Simulation summary

Within r2SCAN+U, V4Mn3CaO12 (C2/m) is found to have a maximum local magnetic moment of 3.77 μB, a magnetisation μ_0M of 1.09 T, an absolute spin polarisation at the Fermi level of 100 % and a ferromagnetic stabilization energy relative to the lowest competing magnetic order of 17 meV per magnetic atom.

Within DFT-r2SCAN, MoIrSi (Pnma) is found to have a V/N of 14.2 Å³/atom.

Ca2SbF (Pmmn) was studied in DFT-HSE06, where its calculated E_g^dir equals 1.57 eV.

Within the RPA on the bulk modulus (on r2SCAN's orbitals), Al3AuSc4 (P4/mmm) is found to have a B_RPA of 86.3 GPa.

Within r2SCAN+U, V3TiO9 (Cc) is found to have a shear elastic modulus of 29 GPa and a Young's modulus of elasticity of 71 GPa.

Within DFT-r2SCAN, AlYTb (Pnma) (no spin) is found to have a shear elastic modulus of 30.4 GPa and a Young's modulus of elasticity of 77.2 GPa.

Within r2SCAN+rVV10, P4S10 (phosphorus pentasulfide) (P-1) is found to have a total magnetic moment per atom of 0.00 μB/atom.

Within diffusion Monte Carlo on cohesion (with LDA's fixed nodes, against r2SCAN), Mg2SrN2 (P-3m1) is found to have a cohesive energy correction ΔE_coh from diffusion quantum Monte Carlo of -0.12 eV atom⁻¹.

Within DFT-r2SCAN, ScZn2SbO6 (R3) is found to have a V/N of 11.1 Å³/atom.

CaCTeO5 (Pbca) was studied in DFT-r2SCAN, where its bulk modulus K equals 62 GPa.

Within DFT-r2SCAN, cubic perovskite magnesium metastannate is found to have a mass per unit volume of 5.03 g/cc, a decomposition energy (negative if stable) of 655 meV atom⁻¹ and a cohesive energy per atom of 4.36 eV atom⁻¹.

Within DFT-r2SCAN, the (10-14) surface of MgAl10O16 (R3m) (remark: may be polar) is found to have a surface energy σ of 1.87 J/m².

Within DFT-r2SCAN, L12 Pd3Fe (Pm-3m) is found to have a total magnetic moment per atom of 1.11 μB/atom. Measurements on it find a saturation moment per atom of 1.147 μB (experimental moment per unit cell).

Ti5HfN5 (Cm) was studied in DFT-r2SCAN, where its bulk modulus K equals 241 GPa.

Within DFT-HSE06, BeCdS2 (I-42d) is found to have a calculated E_gap of 3.56 eV.

Within DFT-r2SCAN, BaN2 (barium pernitride) (C2/c) (no spin) is found to have an E_form of -0.66 eV atom⁻¹. In the lab, BaN2 (C2/c) shows a formation enthalpy of -41 kcal/mol (298 K).

Within diffusion Monte Carlo on cohesion (with LDA's fixed nodes), Ba2OTe (P4/nmm) is found to have an atomisation energy per atom calculated with diffusion QMC of 4.79 eV atom⁻¹.

NbNpO4 (C2/c) was studied in DFT-r2SCAN, where its E_form equals -3.27 eV atom⁻¹.

Within DFT-r2SCAN, Al2CoMn (I4/mmm) (remark: the magnetic order is undecided) is found to have a maximum local magnetic moment of 3.12 μB, a magnetisation μ_0M of 0.00 T, an absolute spin polarisation at the Fermi level of 0.00 % and a ferromagnetic stabilization energy relative to the lowest competing magnetic order of -46.1 meV per magnetic atom.

Sn3KAs3 (Pnma) was studied in r2SCAN+rVV10, where its mass per unit volume equals 5.08 g/cc, its decomposition energy (negative if stable) equals -30 meV atom⁻¹ and its cohesive energy per atom equals 3.25 eV atom⁻¹.

Within DFT-r2SCAN, CaSrF4 (I41/amd) is found to have a mass per unit volume of 3.82 g/cc, a decomposition energy (negative if stable) of 14 meV atom⁻¹ and a cohesive energy per atom of 5.46 eV atom⁻¹.

The (30-31) surface of ScMoSi (P-62m) was studied in DFT-r2SCAN, where its surface energy σ equals 2.06 J/m².

Within DFT-r2SCAN, GaRuCoTi (F-43m) is found to have an E_form of -0.60 eV atom⁻¹.

Within the RPA on the volume (on r2SCAN's orbitals), scheelite-type BaWO4 (I41/a) is found to have a RPA equilibrium volume of 16.75 Å³/atom.

Within DFT-r2SCAN, CuNbO3 (C2/m) is found to have a total magnetic moment per atom of 0.00 μB/atom.

Ta2ZrB6(10-11) (P6/mmm) was studied in DFT-r2SCAN, where its surface energy σ equals 2.59 J/m².

Y10NiAl3 (P63/mmc) was studied in DFT-r2SCAN, where its mass per unit volume equals 4.44 g/cc, its decomposition energy (negative if stable) equals 4 meV atom⁻¹, its cohesive energy per atom equals 4.34 eV atom⁻¹ and its electronic density of states at the Fermi level N(E_F) equals 0.72 per eV per atom.

GaLiK2F6 (Fm-3m) was studied in DFT-r2SCAN, where its V/N equals 12.4 Å³/atom.

FeSi-type RuSi (P213) was studied in DFT-HSE06, where its calculated E_g^dir equals 0.83 eV and its calculated E_g (with SOC) equals 0.65 eV. Measurements on it find a band gap of 0.26 eV (electrical transport) and a band gap of 0.31 eV (activated resistivity).

Within DFT-HSE06, Ag3SrF6 (Cmmm) (remark: the magnetic order is undecided) is found to have a maximum local magnetic moment of 0.57 μB, a magnetisation μ_0M of 0.00 T and a ferromagnetic stabilization energy relative to the lowest competing magnetic order of 0.0 meV per magnetic atom.

Within DFT-r2SCAN, Ti2NbC3 (Pnma) is found to have a shear elastic modulus of 211 GPa and a Young's modulus of elasticity of 506 GPa.

Within r2SCAN+U, Cr3AgO8 (C2/m) is found to have a mass per unit volume of 4.07 g/cc and a decomposition energy (negative if stable) of -15 meV atom⁻¹.